First-principles data

monoclinic Mg3La2Co2 [C2/m] by MACE-MPA-0 (machine-learned potential) -> formation energy from the elements -0.07 eV atom⁻¹
Sr2BaCd3Pb2Te8 [C2/m] by SevenNet-l3i5 (machine-learned potential) -> formation energy from the elements -0.84 eV atom⁻¹
hexagonal RuSn8 [P-62m] by rev-vdW-DF2 -> formation energy from the elements 0.03 eV atom⁻¹
orthorhombic Mg2Zn3Ga4 [Fmmm] by BEEF-vdW (remark: doubtful: it includes the strain energy of another functional's geometry) -> formation energy from the elements -0.02 eV atom⁻¹
monoclinic ordered HfTe0.5Se0.5 [Pc] by LDA (remark: doubtful: it includes the strain energy of another functional's geometry) -> formation energy from the elements -0.96 eV atom⁻¹
SrSiO3 [P-1] by SevenNet-l3i5+D3(BJ) (machine-learned potential) -> formation energy from the elements -3.09 eV atom⁻¹ [experiment: SrSiO3 (C2/c): formation enthalpy = -1633.9 kJ/mol, or -3.3868 eV/atom (298 K)]
monoclinic Al2InGa3As2Sb4 [C2] by HSE06 -> formation energy from the elements 0.03 eV atom⁻¹
TaNbNi2Al4 [Cm] by PBEsol -> formation energy from the elements -0.24 eV atom⁻¹
monoclinic W3Ag2 [C2/m] by PBEsol -> formation energy from the elements 0.59 eV atom⁻¹
triclinic Ba3SrCu4O6 [P1] by optB88-vdW (remark: doubtful: it includes the strain energy of another functional's geometry) -> formation energy from the elements -1.94 eV atom⁻¹
rhombohedral Ga7Te10 [R32] by AM05 (remark: doubtful: it includes the strain energy of another functional's geometry) -> formation energy from the elements -0.30 eV atom⁻¹ [experiment: formation enthalpy = -958 kJ/mol (relying on a tabulated enthalpy of Ga₂Te₃, at 298 K, by the electromotive force method)]
Ca3N2 [R-3c] by PBEsol -> formation energy from the elements -0.87 eV atom⁻¹ [experiment: Ca3N2 (Ia-3): formation enthalpy = -0.893 eV/atom (298 K)]